Measurements on In (I4/mmm) find a volume of 26.14 Å³/atom (diffraction). With DFT-PBE, we obtain for bcc indium metal a volume of 27 Å3/atom.

With GFN1-xTB (tight binding), we obtain for hexagonal WNbS2Se2 (P-6m2) (+3% uniaxial strain parallel to [11-20]) a volume of 18 Å3/atom.

Calculations on a nanosheet of In4TeSeS2 with r2SCAN+D4 yield a lowest zone-center optical phonon frequency (negative if imaginary) of 38.78 cm-1.

With r2SCAN+rVV10, we obtain for tetragonal ferrous sulfide (P4/nmm) (+1.6% isotropic strain within the (001) plane) a D(E) averaged from about 0.2 eV below to about 0.2 eV above EF of 0.481 states/eV per atom and an average Fermi velocity of 3.315 10⁵ m/s.

With DFT (LDA), we obtain for a sheet of HfSSe (-0.5% biaxial strain in its plane) a lowest zone-center optical phonon frequency (negative if imaginary) of 107.4 cm-1.

Calculations on a nanosheet of gold monochloride (both in-plane lattice constants changed by +0.5%) with DFT-PBE yield an electron band mass of 2.60 m_0.

With MACE-MPA-0 (machine-learned potential), we obtain for BaSnHf2O6 (P4/mmm) a volume of 15 Å3/atom.

With PET-OMat-S (machine-learned potential), we obtain for CoNi2AgAl4 (P4/mmm) a volume of 13 Å3/atom.